Within r2SCAN, the (100) tetragonal MgPt2Ti surface (I4/mmm) is found to have a surface energy of 1.71 J/m². Within r2SCAN+rVV10, monoclinic As2SnSr (C2/c) is found to have a bulk modulus of 41 GPa. The (11-21) surface of beta-V2N (P-31m) was studied in r2SCAN, where its surface energy equals 2.44 J/m². Be4BPS4 (Pmn21) was studied in r2SCAN, where its shear modulus equals 83 GPa and its Young's modulus equals 198 GPa. MgBeI4 (I222) (start: r²SCAN) was studied in GW (G₀W₀@r2SCAN), where its calculated band gap equals 6.18 eV. orthorhombic Fe2InTc (Cmcm) was studied in r2SCAN, where its calculated band gap equals 0.00 eV. V2O5 (P-4m2) was studied in r2SCAN+U, where its volume equals 12.6 Å³ per atom. When V2O5 (Pmmn) is measured, the volume is 12.91 Å³/atom (diffraction). tetragonal BaSrTe2 (P4/mmm) was studied in HSE06, where its calculated band gap equals 2.35 eV. Ba3Ca2Si2N6 (C2/c) was studied in r2SCAN, where its shear modulus equals 36 GPa and its Young's modulus equals 93 GPa. Ba3Ir2O9 (P-3m1) was studied in r2SCAN, where its formation energy equals -1.89 eV per atom. Within r2SCAN+rVV10, tetragonal O4Sn2Th (I4/mmm) is found to have a density of 7.79 g/cm³, an energy above competing phases of 47 meV/atom and a cohesive energy of 6.14 eV/atom. Within r2SCAN, hexagonal HfNiPd2 (P6_3/mmc) is found to have a bulk modulus of 197 GPa.